{"formula": "ordered Cd₁.₅Zn₀.₅GeTe₂Se", "sg": "R3m", "xc": "r²SCAN+rVV10", "net magnetic moment μ [μB/atom]": 0.0}
{"formula": "AsIn₃S₃", "sg": "Cm", "xc": "HSE06", "electron complexity factor (HSE06)": 1, "m_e* (HSE06, lightest direction) [m_e]": 0.14, "effective mass m* of electrons along the axis of largest mass from the HSE06 hybrid functional [m_e]": 0.22, "smallest HSE06 direct gap between the first and second conduction bands near the band edge [eV]": 1.05, "assured n-type complexity factor calculated with the HSE06 hybrid functional": 1, "assured conduction-band density of states effective mass at the HSE06 level [m_e]": 0.16}
{"formula": "Be₃Cu₂O₄", "sg": "R3̄m", "xc": "r²SCAN+U", "G-modulus [GPa]": 70, "Young's modulus E [GPa]": 181}
{"formula": "Be₂PoTe", "sg": "R3m", "xc": "r²SCAN+rVV10", "G-modulus [GPa]": 39, "Young's modulus E [GPa]": 94}
{"formula": "Ge₂Te₅Zn₃", "sg": "Cm", "xc": "r²SCAN with independent particles and HSE06's gap, where absorption reaches 1 per μm", "remark": "by direct transitions alone, 0.02 eV above the indirect gap", "photon energy at α = 1 × 10⁴ cm⁻¹ [eV]": 1.32}
{"formula": "O₈Tc₃", "sg": "Pmma", "xc": "r2SCAN", "crystal density [g/cc]": 5.24, "energy above the lowest-energy combination of other phases [meV/atom]": 13, "cohesive energy [eV/atom]": 5.28, "electronic density of states at the Fermi level N(E_F) [per eV per atom]": 0.20}
{"formula": "NaO₆VWY", "sg": "P2₁", "xc": "r²SCAN+U", "calculated E_g [eV]": 0.9}
{"formula": "Tm3YO6", "sg": "Ia-3", "case": "temperature: 300", "xc": "Boltzmann equation in r²SCAN", "average κ_L (r2SCAN, 300 K) [W m-1 K-1]": 13.2, "lattice thermal conductivity along the least conductive direction at 300 K (BTE, r2SCAN) [W m-1 K-1]": 13.18, "r2SCAN Boltzmann-transport lattice thermal conductivity anisotropy (highest/lowest direction) at 300 K": 1.00, "mean relative phonon linewidth at 300 K (BTE, r2SCAN) [%]": 1.30, "r2SCAN BTE coherent share of κ_lat at 300 K [%]": 5.00}
{"formula": "CsInSe2", "sg": "C2/c", "xc": "r²SCAN+rVV10", "crystal density [g/cc]": 4.78, "energy above the lowest-energy combination of other phases [meV/atom]": -73, "cohesive energy [eV/atom]": 3.36}
{"formula": "In7Ir9S24", "sg": "R3", "xc": "r²SCAN+rVV10", "lattice thermal conductivity along the a axis at 300 K from the Boltzmann transport equation with r2SCAN [W m-1 K-1]": 6.88, "r2SCAN lattice thermal conductivity κ_L in the b direction at 300 K from the phonon Boltzmann equation [W m-1 K-1]": 6.88, "c-axis phonon thermal conductivity κ_ph at T = 300 K (Boltzmann transport equation, r²SCAN meta-GGA) [W m-1 K-1]": 4.75, "phonon mean free path at which the normalized cumulative κ_L reaches 0.5 (BTE with r2SCAN, T = 300 K) [nm]": 133.9, "directionally averaged lattice thermal conductivity κ_l at 300 K for a monoisotopic composition (Peierls–Boltzmann equation, r2SCAN) [W m-1 K-1]": 6.18, "four-phonon contribution to the total scattering rate of heat-carrying phonons at 300 K (BTE, r2SCAN) [%]": 4.0}
{"formula": "iron trigallide", "sg": "P4₂/mnm", "xc": "r2SCAN", "heat of formation [eV/atom]": -0.1, "observed": "formation enthalpy = -99.2 kJ/mol, or -0.257 eV/atom (powder, 298 K, direct synthesis calorimetry)"}
{"formula": "InSe₄Ta₂", "sg": "R3̄m", "xc": "r2SCAN", "remark": "the magnetic order is undecided", "maximum local magnetic moment [μB]": 0.09, "net magnetization [T]": 0.03, "magnitude of the spin polarization at the Fermi level [%]": 24, "min(E_non-FM) − E_FM [meV per magnetic atom]": 0.0}
{"formula": "cesium antimony bromide", "sg": "P3̄m1", "xc": "HSE06", "calculated E_g [eV]": 2.4, "observed": "optical gap = 2.52 eV (powder, absorption edge)"}
{"formula": "Y5Bi2O6F9", "sg": "C2", "xc": "HSE06", "calculated E_g (direct) [eV]": 4.95}
{"formula": "Ge3Te2Se", "sg": "P3m1", "xc": "r²SCAN+rVV10", "bulk modulus B_0 [GPa]": 39}
{"formula": "AlCs₃O₃", "sg": "P2₁/c", "case": "temperature: 300", "xc": "r2SCAN", "c-axis phonon thermal conductivity κ_ph at T = 300 K (Boltzmann transport equation, r²SCAN meta-GGA) [W m-1 K-1]": 0.60}